TaNb3AsP3 (Pmm2, No. 25) was studied in DFT (PBEsol), where its bulk modulus equals 200 GPa.
ScZn2 (P6/mmm, No. 191) was studied in BEEF-vdW, where its D(E) averaged from about 0.2 eV below to about 0.2 eV above E_F equals 0.769 states/eV per atom and its mean carrier speed at the Fermi energy equals 4.462 10⁵ m/s.
CsZnP (P-6m2, No. 187) was studied in PET-OMat-S+D3(BJ) (machine-learned potential), where its bulk modulus equals 36 GPa.
Ti2Cu2C (R-3m, No. 166) was studied in DFT (PBEsol), where its in-plane ρλ product equals 22.80 10⁻¹⁶ Ω m², its ρ_0 × λ (∥ c) equals 19.45 10⁻¹⁶ Ω m², its Voigt-Reuss-Hill Poisson ratio ν_VRH equals 0.336, its polycrystalline longitudinal sound velocity equals 5.907 km s⁻¹, its v_t (polycrystal) equals 2.938 km s⁻¹ and its Debye temperature (elastic) equals 421.7 K.
Within Stillinger-Weber (force field), CdHgSe2 (P-4m2, No. 115) (under an applied pressure of 8 GPa) is found to have a mean atomic volume of 24.6 Å³ per atom.
Hf4PdPt3Ge4 (P-43m, No. 215) was studied in DFT (r2SCAN), where its mean atomic volume equals 19.2 Å³ per atom.
ScGaN2 (R-3m, No. 166) was studied in GW (G0W0 from HSE06), where its computed smallest valence-to-conduction band gap at the same k-point equals 4.392 eV.
NaLi2AuI4 (I-42m, No. 121) was studied in WC, where its heat of formation equals -1.12 eV per atom.
CaTi2O5 (Pmmn) was studied in DFT (r2SCAN), where its mean atomic volume equals 12.8 Å³ per atom.
Within DFT (PBEsol), ScAu2Sn (P4/mmm, No. 123) (remark: without LO-TO splitting) is found to have a maximum zone-center phonon frequency (no LO-TO splitting) of 212 cm^-1.
CaNi2Si (P63/mmc, No. 194) was studied in SCAN, where its mean atomic volume equals 16.6 Å³ per atom. In the lab, CaNi2Si (P63/mmc) shows a volume of 17.16 Å³/atom (diffraction).
Within DFT (PBEsol), Ti3ZrC2As2 (P3m1) is found to have an arithmetic mean of the Voigt and Reuss shear moduli of 79.12 GPa, an isotropic Young's modulus in the Voigt–Reuss–Hill (VRH) scheme of 206.6 GPa, a C11 of 231.6 GPa, a C12 of 147.6 GPa, a C13 of 135.7 GPa and a C33 of 298.8 GPa.
GaAl2BSb4 (R3m, No. 160) was studied in PBEsol+D3(BJ), where its heat of formation equals 0.20 eV per atom.
ZrIrRhNi (Pmmm) was studied in DFT (PBEsol), where its heat of formation equals -0.62 eV per atom.
Within optB86b-vdW+SOC, Ru6GeSi2 (P-62m, No. 189) (in the unit cell of Pd6GeSi2) is found to have a total magnetic moment per atom of 0.15 μB/atom.
Within hybrid DFT (HSE06), ZnPtH6 (R-3, No. 148) is found to have a computed band gap of 1.17 eV.
Within hybrid DFT (HSE06), chalcopyrite copper gallium ditelluride (I-42d, No. 122) (uniaxial [001] strain of +1.5%) is found to have a computed band gap of 1.30 eV. Experiment gives CuGaTe2 (I-42d) a band gap of 1.24 eV (300 K, p-type).
thallium arsenic selenide (R3m, No. 160) (under an applied pressure of 1 GPa) was studied in hybrid DFT (HSE06), where its computed smallest valence-to-conduction band gap at the same k-point equals 1.119 eV. As measured, Tl3AsSe3 (R3m) at ambient pressure has a band gap of 1.3 eV.
YFeSi (P4/nmm, No. 129) was studied in DFT (PBEsol), where its heat of formation equals -0.72 eV per atom.
Ag2Hg2P2Se3S5 (P1) was studied in DFT-LDA, where its mean atomic volume equals 21.5 Å³ per atom.
GdScO3 (Pnma) (+1% uniaxial strain along [100]) was studied in DFT (PBEsol), where its unit cell dimension a equals 5.773 Å, its unit cell dimension b equals 7.872 Å, its cell length c equals 5.430 Å, its theoretical density equals 6.735 g/cm^3, its average nearest-neighbor distance equals 2.116 Å and its minimum first-shell distance around Sc equals 2.078 Å. In the lab, GdScO3 (Pnma) shows a = 5.742, b = 7.926, c = 5.482 Å (diffraction, on the paper's own axes). In the lab, unstrained GdScO3 (perovskite, Pnma) shows a density of 6.638 g/cm³ (from unit-cell volume).
MoNi5 (Cmmm, No. 65) was studied in EAM (force field), where its arithmetic mean of the Voigt and Reuss shear moduli equals 53.93 GPa, its isotropic Young's modulus in the Voigt–Reuss–Hill (VRH) scheme equals 145.6 GPa, its Voigt-Reuss-Hill Poisson ratio ν_VRH equals 0.350, its polycrystalline longitudinal sound velocity equals 4.986 km s⁻¹, its v_t (polycrystal) equals 2.396 km s⁻¹ and its Debye temperature (elastic) equals 355.6 K.
CuGaW2O6 (R3, No. 146) (biaxial ε_∥ = +1.6%, (0001) plane) was studied in DFT (r2SCAN), where its D(E) averaged from about 0.2 eV below to about 0.2 eV above E_F equals 0.552 states/eV per atom, its strain-induced change in total energy equals 5.022 meV atom⁻¹ and its half-trace of the in-plane stress tensor (compression negative) equals 4.606 GPa.
TaNbS2Se2 (P3m1, No. 156) was studied in r2SCAN+D3(BJ), where its min. optical phonon freq. at Γ (imag. as negative) equals 19.74 cm^-1.